{"formula": "ZrMnSi", "sg": "Pnma, #62", "case": "(1 0 1)-oriented surface", "xc": "DFT-r2SCAN", "remark": "on (101), with the saddle 0.42 eV below the gas", "ΔE‡_diss from NH3(g) (r²SCAN) [eV]": 0.00}
{"formula": "KCu7Ga8O16", "sg": "C2/m, #12", "xc": "DFT-r2SCAN", "net magnetic moment μ [μB/atom]": 0.00}
{"formula": "ordered Mg0.25Cd0.5Zn0.25S", "sg": "I-42m, #121", "xc": "r2SCAN+rVV10", "calculated density [g/cm³]": 4.02, "energy relative to the most stable decomposition products [meV/atom]": 26, "energy of cohesion [eV per atom]": 3.34}
{"formula": "MgGa5O8", "sg": "F-43m", "xc": "DFT-r2SCAN", "calculated density [g/cm³]": 5.58, "energy relative to the most stable decomposition products [meV/atom]": 117, "energy of cohesion [eV per atom]": 4.84, "total DOS at the Fermi energy [per eV per atom]": 0.09}
{"formula": "SrMnO3", "sg": "Pm-3m, #221", "case": "(1 0 0)-oriented surface", "xc": "DFT-r2SCAN", "remark": "may be polar", "E_surf [J/m2]": 1.34}
{"formula": "InSb3Te6", "sg": "P21/m, #11", "xc": "an optimally tuned hybrid (PBE-based)", "tuned amount of Fock exchange in the short range [%]": 20.8, "quadratic spread of the Wannier function used to tune the functional [Å²]": 4.82}
{"formula": "SmNbO4", "sg": "C2/c", "xc": "DD-r2SCANH", "remark": "4f levels left out", "calculated band gap Eg [eV]": 6.06, "measured": "band gap 4.95 eV (monoclinic fergusonite, powder, UV-vis diffuse reflectance)"}
{"formula": "Fe2(C2O4)(HPO4)2·2H2O", "sg": "P-1, #2", "xc": "r2SCAN+U+rVV10", "maximum atomic magnetic moment μ_max [μ_B]": 3.98, "saturation magnetic polarisation Js [T]": 0.00, "FM stabilisation energy against the most favourable competing order [meV per magnetic atom]": -14}
{"formula": "Mn2Ru7", "sg": "P-3m1, #164", "xc": "DFT-r2SCAN", "calculated density [g/cm³]": 11.09, "energy relative to the most stable decomposition products [meV/atom]": 224, "energy of cohesion [eV per atom]": 5.44, "total DOS at the Fermi energy [per eV per atom]": 0.91}
{"formula": "Ta3GaC", "sg": "Cmcm", "case": "dilute Ag solute", "xc": "DFT-r2SCAN", "E_sol(Ag) [eV]": 1.78, "solution energy of Ag at the solubility limit [eV]": 1.78, "ΔV per Ag atom [Å3]": 3.8}
{"formula": "filled beta-Mn-type Mo3Pt2N", "case": "(2 1 0)-oriented surface", "xc": "DFT-r2SCAN", "E_surf [J/m2]": 2.64}
{"formula": "BiPd2Te3", "sg": "P-3m1", "case": "(0001) surface", "xc": "DFT-r2SCAN", "work function Φ [eV]": 4.47}
{"formula": "BaGe4O9", "sg": "P321, #150", "xc": "DD-RSH-CAM with spin-orbit coupling", "calculated band gap Eg [eV]": 7.28}
{"formula": "RbFeF4", "sg": "P4/mmm, #123", "xc": "r2SCAN+U", "volume per atom [A^3/atom]": 16.2, "measured": "RbFeF4 (Pbcm): volume 15.30 Å³/atom (diffraction)"}
{"formula": "Ti3Al2", "sg": "R-3m, #166", "xc": "DFT-r2SCAN", "ΔEf [eV per atom]": -0.35}
{"formula": "V2O(AsO4)", "sg": "C2/m", "xc": "DFT-r2SCAN", "net magnetic moment μ [μB/atom]": 0.27}
{"formula": "Zr2TiO6", "sg": "P21/c", "case": "(100) surface", "xc": "DFT-r2SCAN", "E_surf [J/m2]": 1.17}
{"formula": "Bi3ScO6", "sg": "R-3, #148", "xc": "DFT-r2SCAN", "bulk modulus B [GPa]": 74}
{"formula": "Ag16Mg8Ge7O28(CO4)", "sg": "I-4", "case": "(101) surface", "xc": "DFT-r2SCAN", "remark": "may be polar", "E_surf [J/m2]": 0.94}
{"formula": "Ti2N", "sg": "P4/nmm, #129", "xc": "DFT-r2SCAN", "net magnetic moment μ [μB/atom]": 0.00}
{"formula": "Pd2Te", "sg": "Pnma, #62", "case": "(1 0 0)-oriented surface", "xc": "RPA, on RPBE's structures", "RPA adsorption energy of H [eV]": -0.08}
{"formula": "Zr8In", "sg": "I4/mmm, #139", "xc": "r2SCAN+rVV10", "ΔEf [eV per atom]": -0.10}
{"formula": "In2GeTe", "sg": "I-42d, #122", "xc": "r2SCAN+rVV10", "calculated density [g/cm³]": 5.54, "energy relative to the most stable decomposition products [meV/atom]": 6, "energy of cohesion [eV per atom]": 3.18}
{"formula": "Dy2Ru2Be", "sg": "Immm", "xc": "DFT-r2SCAN", "volume per atom [A^3/atom]": 17.9}
{"formula": "HfTa2N", "sg": "P4/nmm, #129", "case": "compare: mixture", "xc": "RPBE against the same mixture relaxed again", "RPBE reaction energy for formation from the competing phases [meV/atom]": 42}
{"formula": "Ag2CdSiSe3S", "sg": "Pc", "xc": "r2SCAN+rVV10", "bulk modulus B [GPa]": 54}
{"formula": "Y2GaTe", "sg": "P63/mmc", "xc": "r2SCAN+rVV10", "shear modulus μ [GPa]": 31, "modulus of elasticity in tension [GPa]": 79}
{"formula": "MoTeSe", "sg": "P-3m1, #164", "case": "V(Mo)⁰, in the molybdenum-rich limit", "xc": "r2SCAN+rVV10", "formation energy [eV]": 4.59}
{"formula": "CdI2-type HfS2", "case": "(0001)-oriented surface", "xc": "r2SCAN+rVV10", "semi-local DFT electron affinity (EA) [eV]": 5.20, "semi-local DFT ionization potential (IP) [eV]": 6.44}
{"formula": "Li4F3", "sg": "P4/mmm, #123", "xc": "DFT-r2SCAN", "remark": "the magnetic order is undecided", "maximum atomic magnetic moment μ_max [μ_B]": 0.07, "saturation magnetic polarisation Js [T]": 0.08, "absolute value of the spin polarization at EF [%]": 18}
{"formula": "Hf4Co2In5", "sg": "P2/m, #10", "xc": "DFT-r2SCAN", "ΔEf [eV per atom]": -0.34}
{"formula": "Hf4NiGa", "sg": "P4/mcc, #124", "case": "(1 1 0)-oriented surface, spin-restricted", "xc": "DFT-PBEsol", "E_surf [J/m2]": 2.14}